First-principles data

Sn3Se2 (space group I4/mmm, tetragonal) by LAK (remark: doubtful: it includes the strain energy of another functional's geometry) -> formation energy per atom 0.06 eV per atom
Mn2Ge (space group P63/mmc, hexagonal), +1% biaxial strain parallel to (0001) by DFT (PBEsol) -> lowest zone-center optical phonon frequency (negative if imaginary) 34.72 cm^-1
CaAuAgGe2 (space group I-4m2, tetragonal), using the CaAuCuGe2 cell parameters by DFT (PBEsol) -> lowest zone-center optical phonon frequency (negative if imaginary) 54.67 cm^-1
CaPd2AsP3 (space group Imm2, orthorhombic) by DFT (PBEsol) -> volume 19.5 Å3/atom
MnGa2S2O2 (space group C2) by mBJ (remark: not the ground state) -> maximum atom-resolved spin moment 4.430 μ_B
Mg2AgInSe4 (space group I-42m, tetragonal), -0.75% biaxial strain parallel to (100) by optB86b-vdW -> calculated minimum direct band gap 1.145 eV
Sc2NiAl (space group P4/mmm, tetragonal) by DFT (LDA) -> density of states within about 0.2 eV of the Fermi energy 0.623 states/eV per atom, avg. Fermi velocity vF 3.499 10⁵ m/s
NbW3Ti2C3 (space group P3m1, trigonal), using the NbW3Mo2C3 cell parameters by DFT (PBEsol) -> 300 K lattice-scattering resistivity in the basal plane 31.63 μΩ-cm, c-axis electron-phonon resistivity at 300 K 33.65 μΩ-cm, electron-phonon coupling constant λ 0.373, electron MFP at 300 K 6.912 nm
spinel TiS2 by hybrid DFT (HSE06) -> calculated band gap 0.25 eV [measured: TiS2 (1T, P-3m1): band gap = 0.17 eV]
Nb3Rh (space group Fm-3m, cubic) by HISS (remark: without LO-TO splitting) -> highest phonon wavenumber at q = 0 (without LO–TO splitting) 245 cm^-1
CaIn2SiGe (space group C2/m) by PET-MAD-S 1.6 (machine-learned potential) -> isotropic shear modulus μ (Hill approximation) 29.31 GPa, aggregate Young's modulus Y (VRH) 73.85 GPa, highest zone-center phonon frequency of the computed cell 288.3 cm^-1, excess enthalpy over a mechanical mixture of P-3m1 CaIn2Ge2 and P-3m1 CaIn2Si2 -0.890 meV per atom, Poisson's ratio (Voigt–Reuss–Hill average) 0.260, isotropic aggregate VP 4.276 km/s
L12 NbRh3, -3% biaxial strain parallel to (111) by hybrid DFT (HSE06) -> lowest zone-center optical phonon frequency (negative if imaginary) 140.5 cm^-1
Sn2C (space group I-4m2, tetragonal) by HISS (remark: without LO-TO splitting) -> highest phonon wavenumber at q = 0 (without LO–TO splitting) 695 cm^-1
HfSeH2 (space group R-3m, rhombohedral) by rVV10 -> calculated minimum direct band gap 0.948 eV
K2Mg2PSb (space group P4mm, tetragonal) by DFT (PBEsol) -> me* 0.20 m_0
KAsF4 (space group C2, monoclinic), -0.75% biaxial strain parallel to (001) by DFT (r2SCAN) -> total energy per atom referenced to zero strain 0.187 meV per atom, half-trace of the in-plane stress tensor (compression negative) -0.239 GPa
Sn2PtS3Se3 (space group Cm), -1% biaxial strain in the (001) plane by rVV10 -> volume 23.5 Å3/atom
Ba2ZnAl7 (space group P-4m2, tetragonal) by hybrid DFT (HSE06) (remark: without LO-TO splitting) -> highest phonon wavenumber at q = 0 (without LO–TO splitting) 344 cm^-1
TiCoAl5 (space group P4/mmm, tetragonal) by SCAN -> volume 14.9 Å3/atom
La3YBi4 (space group Cmmm, orthorhombic), shear strain of +2.25% between the [100] and [001] directions by vdW-DF-cx -> calculated band gap 0.00 eV
1T-PtSe2, +1.5% [11-20] uniaxial strain, lateral dimensions fixed by HSE06+D3(BJ) (remark: doubtful: it relaxed to a cell whose proportions differ from the given one's by over 8%) -> lowest zone-center optical phonon frequency (negative if imaginary) 183.2 cm^-1
Cu2IrAg (space group Pmmm, orthorhombic) by rSCAN (remark: doubtful: it includes the strain energy of another functional's geometry) -> formation energy per atom 0.21 eV per atom
HfTi2C2 (space group R-3m) by r2SCAN-L -> density of states within about 0.2 eV of the Fermi energy 0.609 states/eV per atom
α-Li2O, ε_[001] = +1.5%, uniaxial by BLYP (remark: without LO-TO splitting) -> highest phonon wavenumber at q = 0 (without LO–TO splitting) 513 cm^-1 [measured: unstrained Li2O (antifluorite, Fm-3m): highest zone-centre phonon = 520 cm⁻¹ (powder, Raman spectroscopy)]
BeCdGe2Bi4 (space group I-4, tetragonal) by SG4 -> calculated band gap 0.00 eV
BaSrPdAg (space group F-43m) by MS-PBEl -> formation energy per atom -0.32 eV per atom
CsAgMgTe2 (space group I-4m2, tetragonal) by HSEsol -> calculated band gap 2.36 eV
ilmenite-type CaSnO3, ε_[11-20] = -1%, uniaxial by DFT (r2SCAN) -> lowest zone-center optical phonon frequency (negative if imaginary) 157.8 cm^-1
CdZn4S5 (space group R3m, rhombohedral) by hybrid DFT (HSE06) -> calculated minimum direct band gap 2.756 eV [measured: CdZn4S5 (alloy, F-43m): band gap = 3.25 eV (film, 190 nm, optical absorption)]
ScTlSnBr6 (space group P312), +0.75% uniaxial strain along [1-100] by DFT (r2SCAN) (remark: without LO-TO splitting) -> highest phonon wavenumber at q = 0 (without LO–TO splitting) 227 cm^-1
Mg3Sc3Zn2Al (space group P-62m), on the lattice of Mg3Y3Zn2Al by MS0 -> calculated band gap 0.00 eV
TiNbVBi (space group I4/mmm, tetragonal), +0.5% biaxial strain parallel to (100) by DFT (PBEsol) -> volume 17.8 Å3/atom